We ran GGA-PBEsol on AlPO3Se (space group P1) and found that its formation enthalpy is -2.02 eV atom⁻¹.
When Ag2SrSiSTe3 (space group Cm) (at the lattice parameters of BaAg2SiSTe3) is calculated with HSE06 hybrid DFT, the average nearest-neighbor distance is 2.519 Å and the average nearest-neighbor distance at the 7-coordinate Sr site is 3.533 Å.
We ran PET-OMat-S (machine-learned potential) on Al6TiHf (space group P-6m2) and found that its formation enthalpy is -0.32 eV atom⁻¹.
When AuAgRb2S2 (space group P-6m2) is calculated with HSE06 hybrid DFT, the volume is 27.1 Å³ per atom.
We ran GGA-PBEsol on NaLiCdSnS3Se (space group P1) and found that its formation enthalpy is -0.78 eV atom⁻¹.
We ran r2SCAN meta-GGA on PtMo2Ta (space group Ama2) and found that its formation enthalpy is -0.26 eV atom⁻¹.
When NbTa5S6 (space group P-31m) is calculated with HSE06 hybrid DFT, the formation enthalpy is -0.86 eV atom⁻¹.
When Ge3N4 (space group P31c) (+3.6% biaxial strain in the (11-20) plane, other dimensions held) is calculated with GGA-PBEsol, the lowest ω_opt(Γ) (< 0 if imaginary) is 117.7 cm⁻¹, the average high-frequency dielectric constant is 5.625 and the directionally averaged long-wavelength refractive index is 2.372. Measurements on unstrained Ge3N4 (Fd-3m) find a refractive index of 2.4 (Brillouin scattering combined with laser ultrasonics).